| Compound | Symmetry | Method | Remark | Result | measured |
|---|---|---|---|---|---|
| monoclinic C3H4N6O | P21/c | HSE06 | - | calculated least direct gap 4.32 eV; calculated band gap with spin-orbit coupling 4.20 eV | - |
| N-Nb2O5 | - | HSE06 | - | calculated least direct gap 3.49 eV; calculated band gap with spin-orbit coupling 3.04 eV | Nb2O5 (orthorhombic, Pbam): band gap 3.5 eV; Nb2O5 (phase not stated): band gap 3.4 eV (n-type) |
| orthorhombic NiMn3Cl8 (nickel manganese chloride) | C222 | HSE06 | - | calculated least direct gap 3.85 eV | - |
| orthorhombic ordered SnSe0.25S0.75 | Pmn21 | HSE06 | - | calculated least direct gap 0.77 eV; calculated band gap with spin-orbit coupling 0.76 eV; calculated least direct gap with spin-orbit coupling 0.76 eV | SnSe0.25S0.75 (alloy, orthorhombic, Pnma): smallest direct gap 1.2 eV (film, UV-Vis transmission) |
| cubic O1 S3 Zn4 | P-43m | HSE06 | - | calculated least direct gap 2.29 eV; calculated band gap with spin-orbit coupling 2.27 eV | - |
| orthorhombic CsSr2BiO5 (cesium strontium bismuth oxide) | Immm | r²SCAN | - | calculated least direct gap 1.87 eV; calculated band gap with spin-orbit coupling 1.82 eV | - |
| monoclinic K1 Nd1 O12 P4 | P21 | r²SCAN | 4f levels left out | calculated least direct gap 6.25 eV | - |
| HgCd4Te5 | R3m | GW (G0W0@r2SCAN) | - | calculated least direct gap 1.11 eV; quasiparticle weight at valence top 0.74; quasiparticle weight at conduction bottom 0.77; calculated band gap with spin-orbit coupling 0.86 eV; calculated least direct gap with spin-orbit coupling 0.86 eV | HgCd4Te5 (alloy, F-43m): band gap 1.05 eV (300 K, optical transmission) |
| monoclinic Cu2 Mg3 O14 Si4 | C2/c | HSE06 | - | calculated least direct gap 2.21 eV; calculated band gap with spin-orbit coupling 2.15 eV | - |
| triclinic Ga2 S2 Te2 Zn1 | P1 | HSE06 | - | calculated least direct gap 2.39 eV; calculated band gap with spin-orbit coupling 2.29 eV; calculated least direct gap with spin-orbit coupling 2.29 eV | - |
| triclinic Cu5 H2 Mn2 O18 P4 | P-1 | HSE06 | - | calculated least direct gap 3.39 eV | - |
| rhombohedral CsTlSc2Br8 (cesium thallium scandium bromide) | R-3 | HSE06 | - | calculated least direct gap 4.79 eV; calculated band gap with spin-orbit coupling 4.54 eV; calculated least direct gap with spin-orbit coupling 4.66 eV | - |